Simulation summary

Pt7Al (space group Fm-3m) by DFT-LDA (remark: doubtful: it includes the strain energy of another functional's geometry) → E_form -0.35 eV per atom
ordered Hg0.2Zn0.8Te (space group I-4m2, #119), pressurized to 6 GPa by r²SCAN → cell volume per atom 27.0 Å³ per atom
ordered Zn0.25Cd0.5Hg0.25Se (space group Pmm2, #25) by PET-OMAD-S+D3(BJ) (machine-learned potential) → lowest Γ-point phonon frequency excluding acoustic modes (imaginary reported as negative) 20.53 cm-1, average lattice thermal conductivity at 300 K 1.265 W/mK, average lattice thermal conductivity of the isotopically pure crystal at 300 K 1.274 W/mK
CrNi5 (space group Cmmm) by r²SCAN (remark: without LO-TO splitting) → maximum zone-center phonon frequency (no LO-TO splitting) 293 cm-1
TiNaKF6 (space group P312, #149) by GGA-PBEsol → lowest Γ-point phonon frequency excluding acoustic modes (imaginary reported as negative) 59.87 cm-1, orientationally averaged electronic relative permittivity εr,∞ 2.027, orientationally averaged refractive index in the long-wavelength limit 1.424, extraordinary minus ordinary refractive index -0.021
In3Rh2Sc3 (space group P-62m, #189) by r²SCAN → ρ(300 K) 26.2 μΩ-cm
HfTiSSe3 (space group P3m1), at 1.5 GPa by r²SCAN+rVV10 (remark: without LO-TO splitting) → maximum zone-center phonon frequency (no LO-TO splitting) 329 cm-1
Ga2Ag2Ba (space group I4/mmm, #139) by GGA-PBEsol → second-order elastic constant C33 83.59 GPa, second-order elastic constant C44 21.92 GPa, Poisson's ratio (Voigt–Reuss–Hill average) 0.346, speed of sound (longitudinal, polycrystalline) 3.468 km/s, polycrystalline shear wave velocity 1.684 km/s, θD^el 199.3 K
AlAgZr2 (space group Cmmm, #65) by HSE → calculated band gap 0.00 eV
SrNiF6 (space group R-3m), at 4 GPa by HSE → cell parameter a 7.013 Å, lattice constant c 6.578 Å, crystallographic density Dx 4.628 g/cc, average nearest-neighbor distance 1.866 Å, minimum first-shell distance around Ni 1.756 Å, longest Ni bond length in the first coordination shell 1.756 Å [expt.: SrNiF6 (R-3m) at ambient pressure: a = 7.074, c = 6.656 Å (diffraction)]
Al2BiLaO6 (space group Imm2, #44) by RS-DDH+SOC → calculated band gap 4.68 eV
CsKMg2As2 (space group P4mm) by GGA-PBEsol → hole effective mass (harmonic mean over directions) 0.586 m0, Voigt–Reuss–Hill shear modulus 15.01 GPa, VRH-averaged elastic modulus E 36.72 GPa, second-order elastic constant C11 62.76 GPa, second-order elastic constant C12 7.46 GPa
Sc2Sn2Te5 (space group P-3m1, #164) by r²SCAN (remark: doubtful: it includes the strain energy of another functional's geometry) → E_form -0.86 eV per atom
Ga3Ir3Ti2HfMg3 (space group Imm2, #44) by TM → cell volume per atom 15.2 Å³ per atom
B2AsP (space group P-4m2, #115), superlattice with a 1 + 1 repeat by r²SCAN+D3(BJ)-ATM → cell volume per atom 12.5 Å³ per atom
Li2HgSiSSe3 (space group Cm) by r²SCAN → cell volume per atom 23.1 Å³ per atom
GaGeSi6 (space group R3, #146) by GFN1-xTB (tight binding) → electronic density of states near the Fermi level (within about 0.2 eV) 0.474 states/eV per atom
Mo3As2P (space group P-62c, #190) by r²SCAN → crystallographic density Dx 8.328 g/cc, average nearest-neighbor distance 2.510 Å, cell parameter a 5.741 Å, lattice constant c 6.549 Å, average distance from P to its 6 nearest neighbors 2.501 Å, average distance from As to its 6 nearest neighbors 2.528 Å
Mg5Ti3 (space group Pmmm, #47) by MACE-MPA-0 (machine-learned potential) → E_form 0.17 eV per atom
InZn3LaSr (space group P3m1, #156) by r²SCAN → bulk modulus B0 45 GPa
MgB2SeS3 (space group Cm, #8), under biaxial strain of +2.25% in the (100) plane by HSE → cell parameter a 9.835 Å, lattice parameter b 5.383 Å, lattice constant c 7.014 Å, crystallographic density Dx 2.765 g/cc, average nearest-neighbor distance 2.039 Å, minimum first-shell distance around Mg 2.534 Å
Rb2HOBr (space group P21/m), -0.5% uniaxial strain along [001] by GGA-PBEsol (remark: without LO-TO splitting) → maximum zone-center phonon frequency (no LO-TO splitting) 3641 cm-1
ordered In0.6Al0.4P0.4Sb0.6 (space group R3m, #160), under biaxial strain of +3% in the (0001) plane, other dimensions fixed by GGA-PBEsol → lowest Γ-point phonon frequency excluding acoustic modes (imaginary reported as negative) 30.60 cm-1
In5N4P (space group R3m), at 5 GPa by r²SCAN → ΔV/V0 -3.878 %
ordered W0.5Mo0.5Al (space group Pm, #6), lattice fixed to that of WMoNi2 by PBEsol+DMFT → largest paramagnetic-state d-shell local moment at long times 0.039 Bohr magnetons, max. instantaneous d moment 1.698 Bohr magnetons, ratio of the quasiparticle effective mass to the band mass 1.040
Ge5Si (space group P3m1, #156), +1.6% strain applied along the [0001] axis by r²SCAN → cell volume per atom 22.6 Å³ per atom
ordered Ge0.75Si0.25 (space group R3m, #160), under biaxial strain of +2% in the (0001) plane, other dimensions fixed by GGA-PBEsol (remark: doubtful: the gap is so narrow that the bands may be crossed or inverted) → calculated band gap 0.11 eV
NaK2H2F (space group Cm, #8), under biaxial strain of -1.2% in the (001) plane by r²SCAN → longest K bond length in the first coordination shell 2.804 Å, relative change in the (001) interplanar spacing 0.744 %
gallium(II) sulfide (space group R-3m, #166), -1.5% strain applied along the [0001] axis by evGW@r²SCAN → calculated lowest direct band-gap energy E_dir 3.152 eV [expt.: GaS (3-layer polytype, R-3m): band gap 2.55 eV (film, room-temperature photoluminescence)]
BiLuRa2O6 (space group Fm-3m, #225) by r²SCAN → static k value 22.7
Bi4PtPd3Y4 (space group P-43m, #215) by PET-OMat-S (machine-learned potential) → speed of sound (longitudinal, polycrystalline) 3.735 km/s, polycrystalline shear wave velocity 2.070 km/s, θD^el 233.2 K
ZnSc2SnN4 (space group I-4) by DFT-LDA → calculated band gap 2.52 eV